Calculated properties

Ga1 Ni2 Zn1 (Fm-3m) was studied in DFT-r2SCAN, where its volume equals 11.7 Å^3/atom.

Within DFT-r2SCAN, Ag1 Ga1 Pd1 Pt1 (P4mm) (on the lattice of PtPdAgAl) is found to have a room-temperature resistivity of 4.5 μΩ·cm.

Within DFT-PBEsol, Al3 Cu2 Hf1 Ni1 Ti2 (Amm2) is found to have a lowest zone-center optical phonon frequency (negative if imaginary) of 125.0 1/cm, a dimensionless electron–phonon coupling λ_el-ph of 0.236 and an electronic mean free path ℓ at 300 K of 4.652 nm.

Within CAM-B3LYP, zinc sulfide (ZnS) (P63mc) (+1% uniaxial strain along [1-100]) is found to have a calculated lowest direct bandgap of 5.956 eV. As measured, unstrained ZnS (cubic, F-43m) has a band gap of 3.68 eV (298 K).

As1 Ba1 Ni1 (P-6m2) was studied in r2SCAN-L, where its density of electronic states g(E) within roughly 0.2 eV on either side of the Fermi level equals 0.995 states/eV per atom and its average Fermi velocity equals 2.796 10⁵ m/s.

C3 N6 Y2 (C2/m) (-4.5% biaxial strain in the (001) plane, other dimensions held) was studied in DFT-PBEsol (remark: without LO-TO splitting), where its highest optical phonon frequency at Γ equals 2139 1/cm.

MgCdTe2 (R3m) (-3% uniaxial strain along [0001]) was studied in DFT-HSE06, where its a-axis lattice constant equals 4.647 Å, its unit cell dimension c equals 21.84 Å, its crystallographic density D_x equals 4.781 g/cm^3, its mean NN distance equals 2.787 Å, its minimum first-shell distance around Te equals 2.766 Å and its maximum first-shell bond length around tellurium equals 2.830 Å.

rock salt calcium telluride (Fm-3m) (+3% biaxial strain in the (110) plane) was studied in vdW-DF-cx, where its volume equals 33.1 Å^3/atom. When unstrained CaTe (Fm-3m) is measured, the volume is 31.93 Å³/atom (diffraction).

Au1 Fe4 Zr1 (F-43m) (-1% biaxial strain in the (001) plane) was studied in DFT-r2SCAN, where its crystallographic density D_x equals 10.12 g/cm^3, its mean NN distance equals 2.573 Å, its minimum first-shell distance around Au equals 2.869 Å, its maximum first-shell bond length around gold equals 3.010 Å and its relative change in the (001) interplanar spacing equals 0.961 %.

Ge2 Nb1 V2 W1 (P4mm) was studied in SCAN, where its density of electronic states g(E) within roughly 0.2 eV on either side of the Fermi level equals 0.656 states/eV per atom.

Within r2SCAN+rVV10, HfZrGa (P63/mmc) is found to have a ΔE_f of -0.45 eV/atom.

Within rev-vdW-DF2, LaTeCl (P63mc) (remark: doubtful) is found to have an average electron effective mass of 1.38 m0.

Within DFT-PBEsol, rock salt scandium monosulfide (Fm-3m) (+3.6% uniaxial strain along [110]) is found to have a volume of 17.3 Å^3/atom. Experimentally, unstrained ScS (Fm-3m) has a volume of 17.23 Å³/atom (diffraction).

Te2 Ti3 (I4/mmm) was studied in rVV10, where its density of electronic states g(E) within roughly 0.4 eV on either side of the Fermi level equals 0.931 states/eV per atom.

Within DFT-PBEsol, Al1 C1 Hf2 (R3m) is found to have a B_0 of 142 GPa.

Within DFT-r2SCAN, LiAuSb2 (C2/m) is found to have a crystallographic density D_x of 8.354 g/cm^3, a mean NN distance of 2.787 Å, an a-axis lattice constant of 7.476 Å, a unit-cell edge length b of 4.319 Å, a unit cell dimension c of 5.509 Å and a β (conventional cell) of 90.08 degrees.

Within DFT-HSE06, LuCu4In (F-43m) (+3.6% biaxial strain in the (001) plane, other dimensions held) (remark: without LO-TO splitting) is found to have a highest optical phonon frequency at Γ of 227 1/cm.

Within rVV10, InAlSe2Te (Cm) is found to have a volume of 27.2 Å^3/atom.

calcium disulfide (CaS2) (I4/mcm) was studied in DFT-r2SCAN, where its lowest zone-center optical phonon frequency (negative if imaginary) equals 123.9 1/cm, its mean phonon thermal conductivity κ_ph at a temperature of 300 K equals 7.005 W m-1 K-1, its basal-plane (⊥ c) lattice thermal conductivity at T = 300 K equals 7.690 W m-1 K-1, its κ_ph ∥ c at 300 K equals 5.633 W m-1 K-1 and its mean κ_lat of the monoisotopic crystal at T = 300 K equals 7.162 W m-1 K-1.

nickel oxide (NiO) (P42/mmc) was studied in SCAN+rVV10, where its density of electronic states g(E) within roughly 0.4 eV on either side of the Fermi level equals 0.334 states/eV per atom.

Within DFT-HSE06, gallium phosphide (GaP) (I4/m) (at 1 GPa) is found to have a volume of 18.2 Å^3/atom. In experiments on GaP (F-43m) at ambient pressure, the volume is 20.24 Å³/atom (diffraction).

delafossite silver gallium oxide (R-3m) (at 2.5 GPa) was studied in DFT-r2SCAN, where its volume equals 11.8 Å^3/atom. Measurements on AgGaO2 (Pna21) at ambient pressure find a volume of 13.59 Å³/atom (293 K, diffraction).

Be1 Cd2 S4 Se2 Zn3 (P1) was studied in DFT-r2SCAN, where its total (electronic + ionic) dielectric constant equals 9.2.

Within DFT-r2SCAN, Pd3 W1 (I4/mmm) is found to have a density of electronic states g(E) within roughly 0.2 eV on either side of the Fermi level of 0.616 states/eV per atom, an average Fermi velocity of 4.181 10⁵ m/s, an isotropically averaged Drude plasma energy of 4.796 eV, a basal-plane Drude plasma energy ħω_p of 5.521 eV, an unscreened plasma frequency along c of 2.835 eV and a product of resistivity and electron mean free path, averaged over directions of 10.30 10⁻¹⁶ Ω m².